Calculated properties

| Compound | Space group | System | Theory | Result | lab value |
|---|---|---|---|---|---|
| NaGdS2 | R-3m | - | r²SCAN | maximum local magnetic moment 6.97 μ_B; spontaneous magnetization 0.00 T; energy of the lowest non-ferromagnetic order relative to the ferromagnetic state -2 meV per magnetic atom | saturation moment per atom 1.8 μB (powder, 0.5 K, SQUID magnetometry) |
| cubic Al₁₂Li₄Mg₁₂Zr | I4̄3m | - | r²SCAN | net spin moment 0.0 μB per atom | - |
| tetragonal MnO₆RuSr₂ | P4/mcc | - | r²SCAN | net spin moment 0.1 μB per atom | - |
| Li2PtS2 | C2/m | - | r²SCAN+D4 | calculated density 5.54 g/cm3; energy above the convex hull of competing phases 70 meV per atom | - |
| monoclinic CoF₆Mn₂ | C2/c | - | r²SCAN+U | maximum local magnetic moment 4.23 μ_B; spontaneous magnetization 0.00 T; energy of the lowest non-ferromagnetic order relative to the ferromagnetic state -13.5 meV per magnetic atom | - |
| tetragonal InPt₂U₂ | P4/mbm | NSP calculation | r²SCAN | calculated density 15.16 g/cm3; crystal binding energy relative to isolated atoms 5.43 eV atom⁻¹; D(E_F) 3.244 per eV per atom | - |
| trigonal SSeZr | P3̄m1 | - | r²SCAN+rVV10 | calculated density 4.62 g/cm3; energy above the convex hull of competing phases 0 meV per atom; crystal binding energy relative to isolated atoms 5.60 eV atom⁻¹ | - |
| CsNaMn2As2 | P4/nmm | - | r²SCAN | ΔH_f -0.7 eV atom⁻¹ | - |